Calculated properties

PBEsol predicts that tetragonal AlIn2P2As [I-4m2, tetragonal] has a volume of 24.4 Å³/atom. MACE-MPA-0 (machine-learned potential) predicts that tetragonal Ge3Si [P-4m2, tetragonal] ((001) in-plane biaxial strain of -1.5%) has a volume of 22.1 Å³/atom. PBEsol gives nickeline (NiAs) [P63/mmc] (+1.5% uniaxial strain along [0001]) a volume of 13.9 Å³/atom. When unstrained NiAs (P63/mmc) is measured, the volume is 14.07 Å³/atom (diffraction). PBE predicts that zinc-blende gallium(III) antimonide [F-43m, cubic] has a volume of 30.0 Å³/atom. LDA predicts that hexagonal Ru3Pt [P-6m2, hexagonal] has a volume of 13.6 Å³/atom. SevenNet-0 (machine-learned potential) predicts that AlIn2N2P [I-4m2] (remark: doubtful: it relaxed to a cell whose proportions differ from the given one's by over 8%) has a volume of 16.8 Å³/atom. EAM (force field) predicts that D022 titanium trialuminide [I4/mmm, tetragonal] ([110] axis strained uniaxially by +1%) (remark: doubtful: it relaxed to a cell whose proportions differ from the given one's by over 8%) has a volume of 16.7 Å³/atom. PBEsol gives InCuS2 [P3m1] a volume of 18.9 Å³/atom. Experiment gives InCuS2 (I-42d) a volume of 21.20 Å³/atom (diffraction).